At the GGA-PBEsol level, Zn2SeS (space group P-4m2) shows a mean surface energy of the equilibrium morphology of 0.453 J/m^2, an area fraction of the dominant facet family in the Wulff shape of 67 %, a Wulff shape flatness of 1.01, an elongation of the crystal's equilibrium form of 1, an equilibrium crystal shape (ECS) sphericity Ψ of 0.90 and a nanoparticle formation energy (size 5 nm) of -0.659 eV/atom.

At the r2SCAN, against HSE06's band edges level, a tungsten-for-protactinium substitution in Li3PaS4 (space group No. 13) shows an EC − ED of 1.16 eV, an acceptor level above the VBM of 2.01 eV, a depth of the defect's deepest level from the nearer band edge of 1.16 eV, a peak emission energy Eem of the defect of 1.09 eV and a classical capture barrier of 0.56 eV.

According to r²SCAN, Zr2Co2In (space group No. 127) has a ΔEf of -0.35 eV/atom.

At the r2SCAN+rVV10 level, CuGeAsSe (space group No. 160) shows a ΔEf of -0.18 eV/atom.

At the DD-RSH-CAM with spin-orbit coupling level, NaTaN2 (space group R-3m) shows a computed smallest vertical gap relative to the band gap Eg, both from DD-RSH-CAM of 0.67 eV.

At the r2SCAN+rVV10 level, a neutral Se vacancy in BaGa2Se4 (space group Fddd) shows a vacancy-induced Δμ_tot of 0.00 μ_B.

At the GGA-PBEsol level, KAu2Cd4 (space group P42/mnm) shows a bulk modulus of 57 GPa.

At the r²SCAN level, the (21-1) surface of Ca2WO5 (space group P21/c) shows a surface energy of 0.51 J/m^2.

At the HSE level, ZnNiSi2O6 (space group No. 15) shows a computed minimum direct band gap of 5.30 eV.

According to r²SCAN, Ag2HgSiS4 (space group No. 121) has a mass per unit volume of 5.30 g/cm3, an energy above the lowest-energy combination of other phases of 10 meV atom⁻¹ and a cohesive energy per atom of 3.25 eV/atom.

At the r2SCAN+rVV10 level, Pu2Al3Ge3 (space group No. 47) shows a largest local moment of 4.92 μ_B, a saturation magnetisation μ_0M_s of 0.00 T, a magnitude of the spin polarization at the Fermi level of 0.00 % and a magnetic energy difference ΔE = E_other − EFM (lowest-energy other order) of -298 meV per magnetic atom.

At the r²SCAN level, CsCl-type TmCd shows a volume per atom of 24.7 Å³/atom. In experiments on it, the volume is 24.21 Å³/atom (diffraction).

At the r2SCAN+rVV10 level, Ca8Tm4CuIn4Se20 (space group P1) (no spin) shows a volume per atom of 25.3 Å³/atom.

According to derived from HSE06, and from the study of self-trapping (r2SCAN+rVV10, with the carrier's self-interaction removed), CaTe3O8 (space group No. 15) has a computed band gap Eg less the depth of the STH state of 2.41 eV.

At the r²SCAN level, Sm8Pd7ZnSb16 (space group No. 119) shows a mass per unit volume of 8.50 g/cm3, an energy above the lowest-energy combination of other phases of 38 meV atom⁻¹ and a density of states at the Fermi energy of 0.55 per eV per atom.

At the r²SCAN level, FeSc7W12O48 (space group No. 1) shows a volume per atom of 18.1 Å³/atom.